Calculated properties

* In₂SiO₅ [P1̄, No. 2]: r²SCAN modulus of elasticity in shear 66 GPa, Young's modulus (Y) 170 GPa
* K₃Fe₂Co₁₀As₃₆ [P1̄, No. 2], Hᵢ: r²SCAN Eb of one added H atom -1.07 eV, partial atomic volume of a single added H atom 5.2 Å3, H-induced change in net cell magnetic moment (one atom added) 1.27 Bohr magnetons
* Ba8Ac2In5SbO20 [Pmmm]: r²SCAN ρ 6.95 g/cm3, E_hull (compound itself excluded from the hull) 35 meV/atom, E_coh 5.15 eV/atom
* LiTl₈YCu₆F₂₄ [Pm3̄, No. 200]: r²SCAN largest site-resolved magnetic moment 0.77 Bohr magnetons, saturation magnetisation μ_0M_s 0.12 T, FM stabilisation energy against the most favourable competing order 4 meV per magnetic atom
* K2MgZnAs2 [Ibam]: r²SCAN+rVV10 bulk modulus K 33 GPa
* (0001)-oriented hexagonal FeSn surface: r²SCAN E_vac − EF 4.68 eV; vs experiment: FeSn (hexagonal kagome (alternating Fe3Sn and Sn2 layers), P6/mmm): work function = 4.1 eV (film, (0001) face, secondary electron cut-off photoemission)
* BPO4NH3 [P1]: r²SCAN+D4 ρ 2.23 g/cm3, E_hull (compound itself excluded from the hull) -15 meV/atom
* Ti₂TaMoC₄ [P6₃/mmc, No. 194], dilute Cu impurity: r²SCAN solution enthalpy ΔH_sol of copper 2.72 eV, Cu solution enthalpy at saturation 2.72 eV, misfit volume of Cu 8.9 Å3, ΔH_sol(saturation) − ΔH_sol(elemental reference) 0.00 eV
* (100)-oriented K₂Cd₃Te₄ surface [Pm, No. 6]: r²SCAN+rVV10 (remark: may be polar) surface energy σ 0.44 J/m^2
* TiTaB₂ [Amm2, No. 38]: r²SCAN total magnetic moment per atom 0.00 μ_B/atom
* NaLa₂Th₂Pa [P3̄m1, No. 164]: r²SCAN volume per atom 32.9 Å^3/atom
* Sc₆UN₈ [Fm3̄m, No. 225]: r²SCAN volume per atom 12.7 Å^3/atom